Computed values

Compound	Space group	System	Theory	Remark	Result	experiment
H2GeMoO6	R-3	-	SevenNet-l3i5 (machine-learned potential)	without LO-TO splitting	ω_max(Γ) 1280 cm-1	-
SrCaRu2O6	Imm2	-1% uniaxial strain along [100]	PBEsol	-	density of states N(E) averaged over approximately EF ± 0.2 eV 0.556 states/eV per atom; spin polarization P close to the Fermi level -23.41 %; largest local magnetic moment (spin contribution) 1.215 μ_B; E_strained − E_unstrained 0.676 meV per atom; stress along the uniaxial loading direction (positive for tension) -1.915 GPa	-
Ag3Ni2In	P-6m2	+2% biaxial strain in the (0001) plane	PBEsol	-	mean atomic volume 15.7 Å^3/atom	-
α-quartz SiO2	P3221	at 1.5 GPa	non-SCC DFTB (tight binding)	-	mean atomic volume 11.7 Å^3/atom	SiO2 (P3221) at ambient pressure: volume = 12.57 Å³/atom (diffraction)